Calculated properties

Calculations on YVO4 (space group I41/amd) with r²SCAN+rVV10 yield a cell volume per atom of 13 Å³ per atom. Experiment gives it a volume of 13.28 Å³/atom (diffraction).
With r²SCAN+rVV10, we obtain for Bi₈Mo₇Se₁₄S₁₂ (space group P1, No. 1) a cell volume per atom of 25 Å³ per atom.
Calculations on MgHg2CdTe4 (space group I-42m) with r²SCAN+rVV10 yield a cell volume per atom of 34 Å³ per atom.
Calculations on Cs₆Tl₂ScTe₄F₂₃ (space group P2/m, No. 10) with r²SCAN+rVV10 yield a cell volume per atom of 21 Å³ per atom.
Calculations on In₄Se₅S (space group Imm2, No. 44) with DFT-r2SCAN yield a cell volume per atom of 27 Å³ per atom.
Calculations on copper(I) hexafluoroarsenate (space group R3̄, No. 148) with DFT-r2SCAN yield a cell volume per atom of 13 Å³ per atom.
With DFT (LDA), we obtain for Zr₃Co₄Si₄ (space group I4/mmm, No. 139) a cell volume per atom of 14 Å³ per atom.
With DFT-r2SCAN, we obtain for dinickel germanide (space group C2/c, No. 15) a cell volume per atom of 12 Å³ per atom.